First-principles data

AlCuCo$_2$ (space group P-6m2, #187) / EAM (force field) / shear modulus (Hill average): 38.78 GPa / Young's modulus (Hill average): 102.9 GPa / elastic constant C11: 155.9 GPa / elastic constant C12: 86.07 GPa / elastic constant C13: 57.89 GPa / elastic constant C33: 176.8 GPa
Cd2TiSnO6 (space group R3), +1% biaxial strain in the (0001) plane / PBEsol / lattice constant a: 5.434 Å / lattice constant c: 14.73 Å / density: 6.447 g/cm³ / mean distance to the nearest neighbour: 2.033 Å / shortest distance from Ti to its first shell of neighbours: 1.916 Å / longest distance from Ti to its first shell of neighbours: 2.078 Å
SrTi3O6 (space group R32) / revPBE / density of states within about 0.2 eV of the Fermi level: 0.483 states/eV per atom / spin polarisation near the Fermi level: 94.31 % / largest spin moment on one atom: 1.011 μB
pyrite-type FeTe2 (space group Pa-3) / PBE / volume: 21.3 Å³ per atom [lab value: FeTe2 (Pnnm): volume = 21.44 Å³/atom (diffraction)]
PbSnSi$_2$Ge$_4$ (space group I-4, #82), biaxially strained by -1% in the (001) plane / GFN1-xTB (tight binding) / volume: 25.8 Å³ per atom
Ni$_2$PdRuGe$_4$ (space group Pm, #6), biaxially strained by +1.5% in the (001) plane / BLYP / density of states within about 0.2 eV of the Fermi level: 0.552 states/eV per atom / energy relative to the unstrained cell: 3.258 meV/atom / mean in-plane stress, positive in tension: 1.895 GPa
V$_2$Zr$_4$HfN$_7$ (space group Cm, #8), biaxially strained by -2% in the (001) plane / PBEsol / volume: 10.6 Å³ per atom
Ge$_3$Hf$_3$N$_8$ (space group P-6, #174), biaxially strained by -3% in the (0001) plane / PET-OMat-S+D3(BJ) (machine-learned potential) / volume: 14.1 Å³ per atom
In$_4$PAs$_2$Sb (space group R3m, #160), under biaxial strain of +3% in the (0001) plane, other dimensions fixed / SevenNet-l3i5 (machine-learned potential) / energy relative to the unstrained cell: 16.80 meV/atom / mean in-plane stress, positive in tension: 2.767 GPa
6H-zinc selenide, ε_[1-100] = +1.5%, uniaxial / r²SCAN / computed band gap: 1.91 eV [lab value: unstrained ZnSe (F-43m): band gap = 2.7 eV (bulk)]
Al$_3$Pt (space group P4/mmm, #123) / PBEsol+SOC / computed band gap: 0.00 eV
Ga$_3$B$_3$N$_5$As (space group P3m1, #156), biaxially strained by +1.5% in the (0001) plane / r²SCAN+rVV10 / strain normal to the (0001) plane: 0.123 %
Al1 Ga1 In4 N6 (space group Cm, #8), [001] axis strained uniaxially by +1% / HSE06@PBE / computed smallest direct gap: 1.314 eV
zinc-blende aluminum phosphide (space group F-43m, #216) / r²SCAN / volume: 20.5 Å³ per atom
Al$_2$NP (space group P3m1, #156), biaxially strained by +1% in the (11-20) plane / PET-OMAD-S (machine-learned potential) (remark: without LO-TO splitting) / highest zone-center phonon frequency: 610 cm⁻¹
Li$_9$P$_2$N (space group R-3m, #166), biaxially strained by +3% in the (10-10) plane / PBEsol / lowest optical phonon at the zone centre (negative if imaginary): -61.49 cm⁻¹
yttrium oxide (Y$_2$O$_3$) (space group R-3c, #167) / MS2 (remark: doubtful) / hole mass (harmonic mean over directions): 2.099 m_e
In$_3$GaN$_4$ (space group Pm, #6), biaxially strained by -1% in the (001) plane / PBE / volume: 14.8 Å³ per atom
AlTlBi$_2$O$_6$ (space group P4/mmm, #123) / LAK (remark: doubtful: it includes the strain energy of another functional's geometry) / formation energy: -1.21 eV per atom
InBN2 (space group R32) / LAK (remark: doubtful) / density of states within about 0.4 eV of the Fermi level: 0.113 states/eV per atom
Hf3ZrSSe7, sheet / HSE03 / computed smallest direct gap: 0.995 eV
IrPtGeSi (space group Pm), +3.6% biaxial strain in the (001) plane / PET-OMAD-S (machine-learned potential) / volume: 15.6 Å³ per atom
ZrGeO4 (space group C2/m) / r²SCAN / volume: 13.0 Å³ per atom [lab value: ZrGeO4 (I41/a): volume = 10.41 Å³/atom (diffraction)]
Na2La2Si3O10 (space group I4/mmm), -1.6% biaxial strain in the (001) plane / r²SCAN / computed smallest direct gap: 4.073 eV
vanadium(II) chloride (VCl$_2$) (space group C2/m, #12) / LDA / bulk modulus: 35 GPa [lab value: VCl2 (P-3m1): bulk modulus = 22.5 GPa]
tantalum phosphide (TaP) (space group I4$_1$md, #109) / PET-OMAD-S (machine-learned potential) / volume: 15.4 Å³ per atom
trigonal selenium (space group P3$_2$21, #154), -4.5% [1-100] uniaxial strain, lateral dimensions fixed / PET-OMAD-S+D3(BJ) (machine-learned potential) / lowest optical phonon at the zone centre (negative if imaginary): 118.1 cm⁻¹
GeSi$_3$ (space group Pmn2$_1$, #31), biaxially strained by +1.5% in the (001) plane / Tersoff (force field) (remark: without LO-TO splitting) / highest zone-center phonon frequency: 515 cm⁻¹ [lab value: Si0.75Ge0.25 (diamond-type random alloy, Fd-3m): highest zone-centre phonon = 502 cm⁻¹ (film, 300 K, Raman scattering)]
GeSiO$_4$ (space group C222$_1$, #20), biaxially strained by +1% in the (001) plane / MACE-MPA-0 (machine-learned potential) / energy relative to the unstrained cell: 0.542 meV/atom / mean in-plane stress, positive in tension: 0.560 GPa
L12 Ru$_3$Nb (space group Pm-3m, #221), under biaxial strain of -2.4% in the (001) plane, other dimensions fixed / CHGNet 0.3.0 (machine-learned potential) / lowest optical phonon at the zone centre (negative if imaginary): 67.35 cm⁻¹
Cu12As4S13 (space group I-43m), +2% biaxial strain in the (001) plane, other dimensions held / PBE / density of states within about 0.4 eV of the Fermi level: 0.347 states/eV per atom
titanium monosilicide (TiSi) (space group Cmmm, #65), biaxially strained by +0.75% in the (001) plane / PBEsol / lattice constant a: 3.658 Å / lattice constant b: 4.137 Å / lattice constant c: 3.763 Å / density: 4.429 g/cm³ / mean distance to the nearest neighbour: 2.624 Å / shortest distance from Ti to its first shell of neighbours: 2.624 Å [lab value: unstrained TiSi (FeB type, Pnma): density = 4.34 g/cm³]